Calculated properties

Formula; Space group; Case; Method; Remark; Result; experimental value
ordered In0.5Ga0.5Sb; P3m1; ε_[11-20] = -2%, uniaxial; DFT (PBEsol); -; "strain energy 2.570 meV per atom; applied uniaxial stress (σ > 0 for tension) -1.321 GPa"; -
bromellite (BeO); -; ε_[0001] = +1.5%, uniaxial; DFT (PBE); -; mean electronic dielectric constant ε_∞ 3.100; unstrained BeO (P63mc): electronic permittivity = 3 (optical dielectric constant)
HfZrTiSiO8; P2; +2% (100) biaxial strain, out-of-plane dimension fixed; DFT (PBE); doubtful; orientationally averaged effective hole mass (harmonic average) 3.341 mₑ; -
wurtzite MgTe; -; -; DFT (PBE); -; orientationally averaged effective hole mass (harmonic average) 0.455 mₑ; -
CrVBi2; P-3m1; (0001)-plane biaxial strain: -0.8%; DFT (PBEsol); -; total magnetic moment per atom 1.2 μ_B/atom; -
diamond cubic Si; Fd-3m; -; CHGNet 0.3.0 (machine-learned potential); without LO-TO splitting; maximum zone-center phonon frequency (no LO-TO splitting) 382 cm⁻¹; highest zone-centre phonon = 520.9 cm⁻¹ (Raman)
ordered Hf0.25Zr0.25Ti0.5O2; Amm2; -; HSE06 hybrid DFT; -; theoretical minimum vertical band gap 4.011 eV; -
Mg3NiO4; Pm-3m; -; SevenNet-0 (machine-learned potential); -; volume 10 Å³/atom; -
Hf2Ta2NbC5; R-3m; (0001)-plane biaxial strain: +1%; SevenNet-l3i5 (machine-learned potential); -; "strain energy 3.560 meV per atom; average in-plane stress (tensile positive) 4.794 GPa"; -
Bi3Te2Se; P3m1; -; PBE+D3(BJ); -; E_form -0.2 eV per atom; -
CoNiCu; P3m1; ε_[1-100] = -2%, uniaxial; DFT (PBE); -; "density of states within about 0.2 eV of the Fermi energy 1.114 states/eV per atom; ⟨v_F⟩ 2.927 10⁵ m/s; near-E_F spin polarization -68.92 %; maximum local spin moment 1.647 Bohr magnetons; strain energy 2.945 meV per atom; applied uniaxial stress (σ > 0 for tension) -4.327 GPa"; -
Fe; Fm-3m; -; MACE-MPA-0 (machine-learned potential); -; "Hill shear modulus 75.69 GPa; Young's modulus (Voigt–Reuss–Hill average) 162.8 GPa; single-crystal elastic constant C11 114.3 GPa; single-crystal elastic constant C12 38.62 GPa; single-crystal elastic constant C44 120.1 GPa; Poisson's ratio (Voigt–Reuss–Hill average) 0.075"; Fe (Im-3m): shear modulus = 82.2 GPa (averaged from the elastic constants by Kröner's method, at room temperature, by resonant ultrasound spectroscopy, on a single crystal), Young's modulus = 211.9 GPa (single crystal, resonant ultrasound at room temperature), Poisson's ratio = 0.29 (Armco iron)